- tetragonal NbZrPb2O6 in P4mm, #99: DFT (PBEsol) DOS within ~0.2 eV of EF 0.276 states/eV per atom
- orthorhombic PtSi: PBE+SOC DOS within ~0.4 eV of EF 0.254 states/eV per atom
- hcp Nb: DFT (PBE) volume 18.7 A^3/atom [lab value: Nb (Im-3m): volume = 18.56 Å³/atom (diffraction)]
- tetragonal Fe5B2Si in I4/mcm, #140, cell parameters taken from Mo5B2Si: DFT (PBEsol) DOS within ~0.4 eV of EF 0.864 states/eV per atom, spin polarization ratio near the Fermi energy -45.90 %, maximum local spin moment 2.544 Bohr magnetons
- GaInSTe2, two-dimensional (2D) nanosheet: DFT (PBE) (remark: doubtful) work function φ 4.86 eV
- orthorhombic ZnMgO2 in Pmmn, #59, uniaxial [001] strain of +2.4%: r2SCAN meta-GGA first-shell O bond distance (max.) 2.178 angstrom, mean lateral strain ε_lat -0.594 %
- rhombohedral RuTiO3 in R3c, #161, uniaxial [0001] strain of +2%: DFT (PBEsol) energy relative to the unstrained structure 2.405 meV/atom, uniaxial stress σ (positive in tension) 4.049 GPa
- MoSe2, two-dimensional (2D) nanosheet: DFT (PBE) ionization potential (IP) 5.29 eV